First-principles data

[r2SCAN meta-GGA] ReMn3C (P4/mmm): largest atomic moment = 4.08 μB, magnetisation = 0.39 T, size of the spin polarisation at Fermi level = 76 %, lead of parallel spins over the best other order = -261 meV per magnetic atom
[r2SCAN meta-GGA] Y2MgCo4Zn (Pmm2): largest atomic moment = 1.89 μB, magnetisation = 0.53 T, size of the spin polarisation at Fermi level = 8 %, lead of parallel spins over the best other order = 6 meV per magnetic atom
[r²SCAN+U] murdochite-type Ni6MnO8 (Fm-3m): largest atomic moment = 2.66 μB, magnetisation = 0.24 T, lead of parallel spins over the best other order = -93 meV per magnetic atom
[r2SCAN meta-GGA] MnSeS (Pmn21): largest atomic moment = 4.24 μB, magnetisation = 0.00 T, size of the spin polarisation at Fermi level = 0.0 %, lead of parallel spins over the best other order = -120 meV per magnetic atom
[r²SCAN+U+rVV10] Mo2Cl9 (P1): largest atomic moment = 1.24 μB, magnetisation = 0.00 T
[r²SCAN+U] CrVF5 (C2/c): largest atomic moment = 3.06 μB, magnetisation = 0.00 T, lead of parallel spins over the best other order = -2 meV per magnetic atom [measured: saturation moment per atom = 0.123 μB]
[r2SCAN meta-GGA] GdCuPb (P63/mmc): largest atomic moment = 7.19 μB, magnetisation = 0.00 T, size of the spin polarisation at Fermi level = 0.0 %, lead of parallel spins over the best other order = -7 meV per magnetic atom
[r2SCAN meta-GGA] Co3S4 (P-3m1): largest atomic moment = 1.74 μB, magnetisation = 0.00 T, size of the spin polarisation at Fermi level = 0.0 %, lead of parallel spins over the best other order = -149 meV per magnetic atom
[r2SCAN meta-GGA] Co5H (I4/m): largest atomic moment = 1.83 μB, magnetisation = 1.86 T, size of the spin polarisation at Fermi level = 66 %, lead of parallel spins over the best other order = 189 meV per magnetic atom
[DFT (PBE)] Gd2Mg2PdAg3 (Pn-3m): largest atomic moment = 7.01 μB, magnetisation = 0.00 T, size of the spin polarisation at Fermi level = 0.0 %, lead of parallel spins over the best other order = -5 meV per magnetic atom
[r2SCAN meta-GGA] Tl2CuF4 (Cmce) (remark: the magnetic order is undecided): largest atomic moment = 0.76 μB, magnetisation = 0.10 T, lead of parallel spins over the best other order = 0.0 meV per magnetic atom
[r²SCAN+U] Ba3MnNbO7 (I4mm) (remark: the magnetic order is undecided): largest atomic moment = 3.51 μB, magnetisation = 0.25 T, size of the spin polarisation at Fermi level = 78 %, lead of parallel spins over the best other order = 0.0 meV per magnetic atom
[r2SCAN meta-GGA] LiGdCl4 (I41/a): largest atomic moment = 6.97 μB, magnetisation = 0.59 T, lead of parallel spins over the best other order = 0.0 meV per magnetic atom
[r2SCAN meta-GGA] LaNbSi (P4/nmm): largest atomic moment = 0.21 μB, magnetisation = 0.10 T, size of the spin polarisation at Fermi level = 41 %, lead of parallel spins over the best other order = 4 meV per magnetic atom
[r²SCAN+U] KTi2F7 (Amm2): largest atomic moment = 0.70 μB, magnetisation = 0.00 T, lead of parallel spins over the best other order = -22 meV per magnetic atom
[r²SCAN+U+rVV10] Co3O4 (C2/m) (remark: the magnetic order is undecided): largest atomic moment = 2.56 μB, magnetisation = 0.00 T, size of the spin polarisation at Fermi level = 0.0 %, lead of parallel spins over the best other order = -42 meV per magnetic atom [measured: Co3O4 (normal spinel, Fd-3m): ordered moment = 3.02 μB (for Co)]
[r2SCAN meta-GGA] NaSr2GdTe4 (Cmmm): largest atomic moment = 7.03 μB, magnetisation = 0.00 T, lead of parallel spins over the best other order = -1 meV per magnetic atom
[r2SCAN meta-GGA] Ba2MgFeO6 (Fm-3m): largest atomic moment = 2.26 μB, magnetisation = 0.37 T, size of the spin polarisation at Fermi level = 100 %, lead of parallel spins over the best other order = 53 meV per magnetic atom
[DFT (PBE)] AgMnF6 (P-1): largest atomic moment = 2.20 μB, magnetisation = 0.21 T, lead of parallel spins over the best other order = 2 meV per magnetic atom
[DFT (PBE)] TlCrCl3 (Cmcm): largest atomic moment = 3.25 μB, magnetisation = 0.00 T, lead of parallel spins over the best other order = -102 meV per magnetic atom
[r2SCAN meta-GGA] Sc2Ti2As3 (I213): largest atomic moment = 0.10 μB, magnetisation = 0.02 T, size of the spin polarisation at Fermi level = 21 %
[r2SCAN meta-GGA] cubic CuFe2O4 (remark: the magnetic order is undecided): largest atomic moment = 3.83 μB, magnetisation = 0.16 T, size of the spin polarisation at Fermi level = 86 % [measured: saturation magnetisation = 0.17 T (spinel, 293 K)]
[r²SCAN+U] Ca2CoFeO5 (Ima2): largest atomic moment = 3.86 μB, magnetisation = 0.00 T, lead of parallel spins over the best other order = -202 meV per magnetic atom
[r²SCAN+U] RbCrCl4 (P4/mmm): largest atomic moment = 2.72 μB, magnetisation = 0.00 T, lead of parallel spins over the best other order = -39 meV per magnetic atom